Simulation summary

In2BP2As (P3m1, no. 156)
functional: r²SCAN
average volume per atom: 21.8 Å³ per atom

NaBaZrBiO6 (P4_2/mmc, no. 131)
functional: PBE
total energy with respect to the F-43m-ordered phase: -0.350 meV/atom

WMn (Cmmm)
functional: PBEsol
average volume per atom: 13.4 Å³ per atom

cubic BaSnO3 (Pm-3m), -1% uniaxial strain along [001]
functional: PBE0@PBE
computed band gap E_g: 2.78 eV
measured: unstrained BaSnO3 (perovskite, Pm-3m): band gap = 3.1 eV

GeSi7 (R3), +1.12% shear strain between [1-100] and [0001]
functional: LDA
electronic density of states near the Fermi level (within about 0.2 eV): 0.109 states/eV per atom
strain energy per atom: 0.474 meV/atom
shear stress: 0.748 GPa

InGaO3 (R32), +2% biaxial strain in the (0001) plane, other dimensions held
functional: PBEsol
average electron effective mass: 0.16 mₑ

Mn2NiO3 (P-3m1), -1.6% uniaxial strain along [0001]
functional: PBE
electronic density of states near the Fermi level (within about 0.2 eV): 1.019 states/eV per atom
degree of spin polarisation around E_F: -28.85 %
max. atomic spin moment m_s: 4.016 μ_B

Fe4Co3 (R3), at 10 GPa
functional: PBEsol
electronic density of states near the Fermi level (within about 0.2 eV): 1.583 states/eV per atom
degree of spin polarisation around E_F: 6.93 %
max. atomic spin moment m_s: 1.229 μ_B

W4Mo (C2/m), +0.8% biaxial strain in the (100) plane
functional: EAM (force field)
strain energy per atom: 3.374 meV/atom
average in-plane stress (tensile positive): 4.216 GPa

ordered In0.5Al0.25Ga0.25N (P3m1, no. 156)
functional: PBEsol
orientationally averaged effective hole mass (harmonic average): 0.271 mₑ

MnSn (P213), on the lattice of MnGe
functional: rev-vdW-DF2
net magnetization: 0.84 μ_B/atom

Sr2InVO6 (P4/mmm, no. 123)
functional: MACE-MPA-0 (machine-learned potential)
average volume per atom: 13.3 Å³ per atom

ordered IrPdGe0.25Si1.75 (Pm, no. 6)
functional: SCAN
remark: doubtful: it includes the strain energy of another functional's geometry
enthalpy of formation: -0.69 eV per atom

BiInSe3, isolated sheet, -0.8% biaxial strain in its plane
functional: HSE06@PBE
remark: doubtful
electron affinity χ: 4.77 eV

ordered NiGe0.375Si0.625 (Cm, no. 8)
functional: PET-OMat-S (machine-learned potential)
enthalpy of formation: -0.39 eV per atom

HfMo2N3 (P-6m2, no. 187), -1.5% biaxial strain in the (10-10) plane
functional: PBE
electronic density of states near the Fermi level (within about 0.4 eV): 0.408 states/eV per atom
strain energy per atom: 10.54 meV/atom
average in-plane stress (tensile positive): -10.55 GPa

ThSi (Pm-3m, no. 221)
functional: WC
remark: doubtful: it includes the strain energy of another functional's geometry
energy per atom referenced to the Pnma structure: 297.6 meV/atom

Ga2Al2As3Bi (Pm, no. 6), +3% biaxial strain in the (001) plane, other dimensions held
functional: PBE
mean nearest-neighbour (NN) spacing: 2.562 angstrom
shortest center-to-vertex distance in the Ga coordination polyhedron: 2.547 angstrom
distance from Ga to its farthest first-shell neighbor: 2.745 angstrom

FeCo5Pt6 (Cmmm), +3% biaxial strain in the (001) plane, other dimensions held
functional: PBE
electronic density of states near the Fermi level (within about 0.4 eV): 1.169 states/eV per atom
degree of spin polarisation around E_F: -62.94 %
max. atomic spin moment m_s: 3.066 μ_B
average in-plane stress (tensile positive): 12.83 GPa

NaCl-type ScP
functional: LAK
electronic density of states near the Fermi level (within about 0.2 eV): 0.085 states/eV per atom

anatase HfO2 (I4_1/amd, no. 141), -3% biaxial strain in the (001) plane
functional: PBE0@PBE
computed band gap E_g: 7.39 eV
measured: unstrained HfO2 (monoclinic, P21/c): band gap = 5.7 eV

Pb2SnTiO6 (P4/mmm, no. 123)
functional: PBE
average volume per atom: 13.3 Å³ per atom

In2Ga2N3Sb (P1)
functional: LDA
average volume per atom: 17.2 Å³ per atom

Co2SiO4 (Fd-3m), spins ferromagnetic
functional: PBE
net magnetization: 0.86 μ_B/atom

rhombohedral Sb2Se3
functional: PBE+D3(BJ)
remark: without LO-TO splitting
highest Γ-point phonon frequency: 206 1/cm
measured: Sb2Se3 (orthorhombic Pbnm, Pnma): highest zone-centre phonon = 213.3 cm⁻¹ (single crystal, Raman spectroscopy)

PbSnO2 (P4mm), +2.4% biaxial strain in the (001) plane
functional: r2SCAN+rVV10
strain energy per atom: 10.04 meV/atom
average in-plane stress (tensile positive): 3.651 GPa

FePtPdNi (Pmmm, no. 47), -2.4% biaxial strain in the (010) plane
functional: PBE
net magnetization: 1.16 μ_B/atom

CoAs (P6_3/mmc, no. 194)
functional: SevenNet-l3i5 (machine-learned potential)
Θ_D (elastic): 372.8 K
measured: CoAs (orthorhombic MnP-type, Pnma): Debye temperature = 397 K (single crystal, calorimetric, heat capacity)

ordered Si0.5Ge0.25Sn0.25 (P3m1, no. 156), +1% uniaxial strain along [0001]
functional: LDA
average volume per atom: 23.7 Å³ per atom

MnZnO2 (P3m1), no spin
functional: PBE
electronic density of states near the Fermi level (within about 0.4 eV): 0.764 states/eV per atom

TiSiO4 (I-4, no. 82)
functional: revPBE
remark: doubtful
orientationally averaged effective hole mass (harmonic average): 1.709 mₑ

ordered Ge0.3Si0.7 (Imm2, no. 44), +3% biaxial strain in the (001) plane
functional: PBE
remark: doubtful: the gap is so narrow that the bands may be crossed or inverted
computed lowest direct bandgap: 0.534 eV